Q: What does HSE06 give for Hf2GeSiO8 (Cmm2, orthorhombic)?
A: The theoretical smallest direct gap is 4.684 eV.

Task: estimate the WC result for C40 chromium disilicide (+3% [11-20] uniaxial strain).
Answer: theoretical band gap 0.31 eV
Experiment gives unstrained CrSi2 (P6222) a band gap of 0.3 eV (approximate value).

Q: What does HSE06 give for CaSn2Se3 (P-3m1, trigonal)?
A: The theoretical band gap is 0.72 eV.

Q: What does rev-vdW-DF2 give for Nb2TiSnS8 (P-1)?
A: The density of states within about 0.4 eV of the Fermi level is 0.420 states/eV per atom.

Task: estimate the optPBE-vdW result for YSeCl (Pmmn, orthorhombic).
Answer: volume 29.4 Å³/atom

Task: estimate the MS1 result for HfTeSe (C2/m, monoclinic) (remark: doubtful: it includes the strain energy of another functional's geometry).
Answer: energy of mixing from HfSe2 and HfTe2 in the P-3m1 structure 3.250 meV/atom

Q: What does sX-LDA give for chalcopyrite MgSiAs2 (I-42d)?
A: The theoretical band gap is 1.55 eV.
Measurements on MgSiAs2 (I-42d) find an optical gap of 1.83 eV (at an unstated temperature).

Q: What does MACE-MPA-0 (machine-learned potential) give for B3AlPSb3 (R3m)?
A: The lowest optical phonon at the zone centre (negative if imaginary) is 52.62 cm⁻¹.

Task: estimate the TM result for MgCd3Zn2Se6 (P3m1, trigonal).
Answer: mean electron mass 0.11 m_e

Task: estimate the optB88-vdW result for TiTaCu2 (P-6m2, hexagonal).
Answer: density of states within about 0.2 eV of the Fermi level 1.021 states/eV per atom

Task: estimate the r2SCAN+D3(BJ) result for Ge2Sn3S7Se3 (P3m1, trigonal) (with the lattice vectors of Ti2Sn3S7Se3).
Answer: theoretical smallest direct gap 0.983 eV

Task: estimate the PBEsol+DMFT result for PtNiIrAl3 (P4mm, tetragonal).
Answer: largest lasting moment of a d shell in the paramagnet 0.020 μB, largest instantaneous moment of a d shell 0.920 μB and mass enhancement of the quasiparticles 1.055

Task: estimate the r2SCAN+rVV10 result for W2O2Cl3F3 (Pm) (remark: doubtful: two programs disagree under rVV10).
Answer: lattice constant c 7.127 Å

Task: estimate the TM result for CsInO2 (R3m).
Answer: mean electron mass 0.30 m_e

Task: estimate the PET-OMat-S (machine-learned potential) result for Ca3Ga2As4 (C2/c, monoclinic).
Answer: shear modulus (Hill average) 25.42 GPa, Young's modulus (Hill average) 64.49 GPa, highest zone-centre vibration of the computed cell 249.0 cm⁻¹, Poisson's ratio (Hill average) 0.268, longitudinal speed of sound in a polycrystal 4.400 km/s and transverse speed of sound in a polycrystal 2.476 km/s

Task: estimate the r2SCAN+rVV10 result for ZrSnS2Se2 (C2/m, monoclinic).
Answer: volume 24.2 Å³/atom

Q: What does r2SCAN give for InGaNBi (Pmn2_1, orthorhombic)?
A: The theoretical band gap is 0.00 eV.

Q: What does r2SCAN give for Al6SbAs5 (Cm) (remark: doubtful: the gap is so narrow that the bands may be inverted)?
A: The mean electron mass is 0.20 m_e.

Task: estimate the MACE-MPA-0 (machine-learned potential) result for ordered Ge0.3Si0.7 (I-4m2, tetragonal).
Answer: lowest optical phonon at the zone centre (negative if imaginary) 82.02 cm⁻¹

Q: What does HSE06 give for ordered LaHg0.75Zn0.25 (P4/mmm, tetragonal) (under an applied pressure of 8 GPa)?
A: The lowest optical phonon at the zone centre (negative if imaginary) is 43.51 cm⁻¹.

Q: What does HSE06 give for Al4CO4 (Cmc21) (remark: without LO-TO splitting)?
A: The top optical phonon is 920 cm-1.

Q: What does PBEsol give for La2RuPd (P4/mmm)?
A: The volume is 22.5 Å³/atom.

Task: estimate the HSE12s result for β-molybdenum diboride.
Answer: volume 8.9 Å³/atom
Experimentally, MoB2 (P6/mmm) has a volume of 8.27 Å³/atom (diffraction).

Task: estimate the PBEsol result for WRh2Al (P4/mmm).
Answer: lattice constant a 2.811 Å, lattice constant c 6.973 Å, density 12.55 g/cm³ and mean distance to the nearest neighbour 2.605 Å